DFT results

compound; symmetry; case; functional; remark; result; measured
SrMg2Zn2In2; R-3m; -; r²SCAN; -; "a-axis lattice constant 4.628 angstrom; length of lattice vector c 27.40 angstrom; ρ_calc 4.867 g/cm^3; average nearest-neighbor distance 2.892 angstrom; shortest interatomic contact 2.672 angstrom"; -
TiSbP3; No. 6; -; r²SCAN; -; K0 90 GPa; -
Ti3Zn2O; No. 213; zinc-site aluminum (AlZn), 1 out of 8; PBEsol; -; substitution energy E_sub -0.45 eV; -
ScCrAs2; No. 166; -; PBEsol; -; "density of states N(E) averaged over approximately EF ± 0.2 eV 0.218 states/eV per atom; mean Fermi velocity ⟨vF⟩ 5.930 10⁵ m/s; degree of spin polarisation around EF -1.94 %; maximum local spin moment 2.583 Bohr magnetons"; -
RbTbS2; No. 166; rubidium-site cesium (CsRb), 1 out of 7; r²SCAN; -; calculated energy gap between occupied and unoccupied states 1.294 eV; -
MgBeZn2O4; No. 121; -; PBEsol; -; volume per atom 10.4 Å^3/atom; -
(10-10)-oriented Fe3As surface; No. 194; t_film = 13.0 Å; PBEsol+SOC; -; "density of states N(E) averaged over approximately EF ± 0.2 eV 0.880 states/eV per atom; maximum local spin moment 2.488 Bohr magnetons; maximum absolute site-resolved orbital moment m_orb 0.062 Bohr magnetons"; -
silicon sesquitelluride; No. 162; freestanding sheet, 2-layer; rVV10; -; work function 4.88 eV; -
ilmenite-type sodium manganese trichloride; -; manganese-site aluminum (AlMn), 1 out of 6; PBEsol; -; substitution energy E_sub 0.11 eV; -
ordered Hf2.5Ti0.5Rh2; No. 123; -; r²SCAN; -; "a-axis lattice constant 3.288 angstrom; length of lattice vector c 16.30 angstrom; ρ_calc 12.74 g/cm^3; average nearest-neighbor distance 2.816 angstrom; shortest interatomic contact 2.769 angstrom"; -
HfTi2NbN4; P4mm; neutral Ti-on-Nb antisite, 32-atom cell, from the pure elements; HSE06; doubtful: it includes the strain energy of another functional's geometry; energy of formation -1.48 eV; -
2H-WTe2; P63/mmc; Ce substituting for W, 1 in 8; MN15; doubtful; "calculated maximum bandgap in the neighbourhood of the Fermi energy 1.271 eV; calculated energy gap between occupied and unoccupied states 1.271 eV"; WTe2 (6-layer polytype, Pmn21): band gap = 0.03 eV (film, doped, 2 layers, 10 K, ARPES)
TaZn2; P63/mmc; In substituting for Zn (6-fold site), 1 in 24; HSE12; -; density of states N(E) averaged over approximately EF ± 0.4 eV 0.291 states/eV per atom; -
MgScIrNi; F-43m; (110) surface, 6.6 Å film; r2SCAN+rVV10; -; density of states N(E) averaged over approximately EF ± 0.2 eV 0.485 states/eV per atom; -
BeZnS2; -; (11-20)-oriented slab, approx. thickness: 7 Å, orientation: {110} (parent cubic basis), substitution: Se for outermost S; HSE03; -; calculated lowest direct bandgap 4.145 eV; -
KNaGe2As2; P3m1; (11-20) surface, 7.6 Å film; TASK; -; CBM depth below vacuum 1.97 eV; -
ilmenite nickel titanium oxide; No. 148; titanium-site scandium (ScTi), 1 out of 8; r²SCAN; not the ground state; "a-axis lattice constant 5.043 angstrom; length of lattice vector c 13.67 angstrom; average distance from the impurity site to the 6 nearest atoms 2.102 angstrom; ΔV/V (per-atom volumes) 0.344 %"; -
zinc(II) sulfide; No. 156; zinc-site calcium (CaZn) (site 1 of 8), 1 out of 24; DD-RSH-CAM; -; "calculated maximum bandgap in the neighbourhood of the Fermi energy 4.048 eV; calculated energy gap between occupied and unoccupied states 4.048 eV"; undoped ZnS (sphalerite, F-43m): band gap = 3.6 eV (at Γ)
Cd2HgTe3; No. 36; -; r²SCAN; -; average distance from Cd to its 4 nearest neighbors 2.841 angstrom; -
(100)-oriented Ni8SnAs2 surface; No. 2; t_film = 12.3 Å; PBEsol; -; work function 4.79 eV; -
(010)-oriented ordered Bi2S2.5Se0.5 surface; No. 12; t_film = 6.1 Å; PET-OMat-S+D3(BJ) (machine-learned potential); -; surface energy γ 0.53 J/m^2; -
Hf6MnAsP; P-6; -; PBEsol+DMFT; -; "maximum dynamically screened moment of a d shell in the paramagnetic state 0.550 Bohr magnetons; largest instantaneous d-shell magnetic moment 1.982 Bohr magnetons; m*/m_band 1.156"; -
Ca5Ge3; No. 140; neutral calcium-site vacancy (VCa) (4-fold site), supercell of 32 atoms, under germanium-rich conditions; PBEsol; -; energy of formation 1.10 eV; -
NbPd2; Immm; Mn substituting for Nb, 1 in 9; PBEsol; -; "density of states N(E) averaged over approximately EF ± 0.4 eV 0.641 states/eV per atom; degree of spin polarisation around EF -1.48 %; total spin magnetic moment of the cell 2.386 Bohr magnetons; maximum local spin moment 3.152 Bohr magnetons"; -